DFT results

tetragonal Al₂NiPtSi₂(100) in P4̄m2, without spin polarization | DFT-r2SCAN | specific surface energy 1.6 J/m²
orthorhombic Ag₃Ca₃Mg in Cmcm | DFT-PBEsol | E_f -0.3 eV atom⁻¹
tetragonal HfNb₅Ta₂ in P4/mmm | DFT-r2SCAN | electron-phonon resistivity at 300 K 44 μΩ cm
orthorhombic Ba₃SiTe₅ in Pnma, temperature: 300 | r²SCAN+rVV10 | LTC in the direction of easiest heat flow at 300 K from the phonon Boltzmann equation at the r2SCAN level 0.40 W m⁻¹ K⁻¹ | average LTC at 300 K excluding isotope scattering, from r2SCAN Boltzmann transport calculations 0.39 W m⁻¹ K⁻¹ | 4-phonon to total scattering rate ratio for heat-carrying modes (phonon BTE, r2SCAN, 300 K) 14.6 % | κ-weighted median phonon MFP (r2SCAN, BTE, 300 K) 9.9 nm | κL along a at 300 K (BTE, r2SCAN) 0.37 W m⁻¹ K⁻¹ | b-axis κl at T = 300 K obtained by solving the BTE with the r²SCAN functional 0.39 W m⁻¹ K⁻¹
HfTaZnGa4Ge in Pmm2 | DFT-r2SCAN | computed electronic band gap 0.0 eV
YPb3 in I4/mmm | DFT-r2SCAN | average volume per atom 29 Å³ per atom; vs expt.: YPb3 (Pm-3m): volume 27.89 Å³/atom (diffraction)
hexagonal B₄NbTi in P6/mmm | DFT-r2SCAN | r2SCAN electron-phonon resistivity at 300 K in the lowest-resistivity direction 5.77 μΩ cm | maximum-to-minimum directional resistivity ratio from the r²SCAN functional 1.06 | r2SCAN electron-phonon resistivity at 77 K in the Ziman approximation 0.27 μΩ cm | temperature coefficient of the phonon-limited resistivity at 300 K in r2SCAN 0.504 % per K | Drude relaxation time at 300 K (r2SCAN) 18.0 fs | ħω_p (r²SCAN) 6.79 eV
BeGa2O4 in I-4 | DFT-r2SCAN | theoretical density 4.69 g cm⁻³ | energy relative to the most stable decomposition products 117 meV per atom | cohesive energy Ec 5.20 eV atom⁻¹
tetragonal GaSiTm in I4₁md | anisotropic Eliashberg theory in r²SCAN | Tc within anisotropic Migdal-Eliashberg theory at the r2SCAN level 0.0 K
monoclinic S₃Sc₅Si₂ in C2/m | DFT-r2SCAN | E_f -1.6 eV atom⁻¹
monoclinic CsGeMgRbTe₄ in C2 | r²SCAN+rVV10 | rigidity modulus 6.4 GPa | Young's modulus 16.6 GPa
orthorhombic In₄STe₂ in Pnnm, temperature: 600, bands: hse06, carriers: holes, doping: 19 | strained cells' levels (r²SCAN, without spin-orbit coupling) | hole deformation potential 2.5 eV
cubic MnTa in Pm3̄m | DFT-r2SCAN | computed electronic band gap 0.0 eV
cubic HO₇Sr₈ in Fm3̄m | r²SCAN+rVV10 | E_f -2.7 eV atom⁻¹
orthorhombic InS₃Sb in Pnma | r²SCAN+rVV10 | theoretical density 4.67 g cm⁻³ | energy relative to the most stable decomposition products -11 meV per atom | cohesive energy Ec 3.49 eV atom⁻¹
rhombohedral ErS₂Sr(101̄7) in R3̄m | DFT-r2SCAN | E_vac − EF 2.6 eV